formula & symmetry & system & functional & remark & result & expt. \\
\hline
ReO3-type CaHfF6 & - & compare: unasked & DFT (PBE) & - & V_atom (PBE) 19.81 Å³ per atom; ΔEf (PBE) -3.871 eV atom⁻¹ & - \\
Cs2Ce(PO4)2 & P-3m1 & compare: mixture & DFT (PBE) & - & V_atom (PBE) 21.01 Å³ per atom; ΔEf (PBE) -2.578 eV atom⁻¹ & - \\
Ba2Cu3O4Br2 & I4/mmm & compare: mixture & DFT (PBE) & - & V_atom (PBE) 21.41 Å³ per atom; ΔEf (PBE) -1.442 eV atom⁻¹; largest local magnetic moment in PBE 0.40 μB & volume = 20.31 Å³/atom (diffraction) \\
YPt2Pb & P63/mmc & compare: mixture & DFT (PBE) & - & V_atom (PBE) 21.55 Å³ per atom; ΔEf (PBE) -0.762 eV atom⁻¹ & - \\
In(OH)3 & R3c & compare: structure & DFT (PBE) & - & V_atom (PBE) 9.79 Å³ per atom; ΔEf (PBE) -1.194 eV atom⁻¹ & In(OH)3 (Im-3): formation enthalpy = -895 kJ/mol (298 K) \\
MnB2O4 & C2/c & compare: mixture & DFT (PBE) & - & V_atom (PBE) 8.63 Å³ per atom; ΔEf (PBE) -2.073 eV atom⁻¹; largest local magnetic moment in PBE 4.12 μB & - \\
TlBCl4 & P-1 & compare: structure & DFT (PBE) & - & V_atom (PBE) 36.37 Å³ per atom; ΔEf (PBE) -1.010 eV atom⁻¹ & - \\
NiScAsO6 & P312 & compare: mixture & DFT (PBE) & - & V_atom (PBE) 10.36 Å³ per atom; ΔEf (PBE) -1.685 eV atom⁻¹ & - \\
ZrOsP & P-62m & compare: mixture & DFT (PBE) & - & V_atom (PBE) 15.50 Å³ per atom; ΔEf (PBE) -0.940 eV atom⁻¹ & - \\
Tb2NiSb4 & P-4m2 & compare: elements & DFT (PBE) & 4f levels left out & V_atom (PBE) 25.23 Å³ per atom; ΔEf (PBE) -0.751 eV atom⁻¹ & - \\
LuPt2In & Fm-3m & compare: structure & DFT (PBE) & - & V_atom (PBE) 19.10 Å³ per atom; ΔEf (PBE) -0.904 eV atom⁻¹ & - \\
perovskite SrPdH3 & - & compare: elements & DFT (PBE) & - & V_atom (PBE) 11.38 Å³ per atom; ΔEf (PBE) -0.513 eV atom⁻¹ & - \\
LaPt2Si & Cmcm & compare: mixture & DFT (PBE) & - & V_atom (PBE) 20.25 Å³ per atom; ΔEf (PBE) -1.143 eV atom⁻¹ & - \\
Co2IO6 & P312 & compare: mixture & DFT (PBE) & - & V_atom (PBE) 10.67 Å³ per atom; ΔEf (PBE) -0.543 eV atom⁻¹; largest local magnetic moment in PBE 2.44 μB & - \\
Pb2HfTiO6 & R3m & compare: mixture & DFT (PBE) & - & V_atom (PBE) 13.67 Å³ per atom; ΔEf (PBE) -2.386 eV atom⁻¹ & - \\
Ta3WC3 & R3m & compare: mixture & DFT (PBE) & - & V_atom (PBE) 12.13 Å³ per atom; ΔEf (PBE) -0.488 eV atom⁻¹ & - \\
CaAlF5 & Pnma & compare: mixture & DFT (PBE) & - & V_atom (PBE) 13.63 Å³ per atom; ΔEf (PBE) -3.707 eV atom⁻¹ & CaAlF5 (C2/c): volume = 13.09 Å³/atom (diffraction) \\
HfZr5Ir3 & Fmmm & compare: mixture & DFT (PBE) & - & V_atom (PBE) 20.35 Å³ per atom; ΔEf (PBE) -0.678 eV atom⁻¹ & - \\
Ti3O5 & C2/m & compare: mixture & DFT (PBE) & - & V_atom (PBE) 10.86 Å³ per atom; ΔEf (PBE) -2.940 eV atom⁻¹ & Ti3O5 (Cmcm): volume = 10.77 Å³/atom (diffraction); Ti3O5 (β): formation enthalpy = -2446.2 kJ/mol (298 K) \\
BeMnO2 & P-4m2 & compare: mixture & DFT (PBE) & - & V_atom (PBE) 9.28 Å³ per atom; ΔEf (PBE) -1.968 eV atom⁻¹; largest local magnetic moment in PBE 3.42 μB & - \\
Pb2MoO5 & C2/m & compare: mixture & DFT (PBE) & - & V_atom (PBE) 18.64 Å³ per atom; ΔEf (PBE) -1.673 eV atom⁻¹ & volume = 17.19 Å³/atom (293 K, diffraction), formation enthalpy = -1274 kJ/mol (298.15 K, solution calorimetry) \\
YB4 & P4/mbm & compare: elements & DFT (PBE) & - & V_atom (PBE) 10.15 Å³ per atom; ΔEf (PBE) -0.601 eV atom⁻¹ & volume = 10.16 Å³/atom (diffraction), formation enthalpy = -261.7 kJ/mol (UB4 type, 298 K, reaction calorimetry with Pt) \\
alpha-NaFeO2-type SrHfN2 & - & compare: structure & DFT (PBE) & - & V_atom (PBE) 14.46 Å³ per atom; ΔEf (PBE) -1.336 eV atom⁻¹ & - \\
Cs2CuVS4 & Fddd & compare: mixture & DFT (PBE) & - & V_atom (PBE) 30.76 Å³ per atom; ΔEf (PBE) -1.082 eV atom⁻¹ & - \\
Ca2(OH)4·3H2O & C2 & compare: mixture & DFT (PBE) & - & V_atom (PBE) 9.54 Å³ per atom; ΔEf (PBE) -1.466 eV atom⁻¹ & - \\
PdBi2 & Pnnm & compare: structure & DFT (PBE) & - & V_atom (PBE) 27.44 Å³ per atom; ΔEf (PBE) -0.203 eV atom⁻¹ & PdBi2 (I4/mmm): volume = 24.46 Å³/atom (diffraction) \\
CsSrBr3 & Pnma & compare: mixture & DFT (PBE) & - & V_atom (PBE) 42.31 Å³ per atom; ΔEf (PBE) -2.042 eV atom⁻¹ & - \\
Ba2YTaO6 & Fm-3m & compare: mixture & DFT (PBE) & - & V_atom (PBE) 15.41 Å³ per atom; ΔEf (PBE) -3.172 eV atom⁻¹ & - \\
LuCo2B6 & Immm & compare: mixture & DFT (PBE) & - & V_atom (PBE) 8.70 Å³ per atom; ΔEf (PBE) -0.453 eV atom⁻¹ & - \\
CaCu5-type ThIr5 & - & compare: mixture & DFT (PBE) & - & V_atom (PBE) 17.91 Å³ per atom; ΔEf (PBE) -0.418 eV atom⁻¹ & volume = 17.61 Å³/atom (diffraction) \\
ordered HgSe0.25S0.75 & Pm & compare: mixture & DFT (PBE) & - & V_atom (PBE) 29.74 Å³ per atom; ΔEf (PBE) -0.146 eV atom⁻¹ & - \\
NaLi2Ba3F9 & P63/mmc & compare: mixture & DFT (PBE) & - & V_atom (PBE) 13.96 Å³ per atom; ΔEf (PBE) -3.414 eV atom⁻¹ & - \\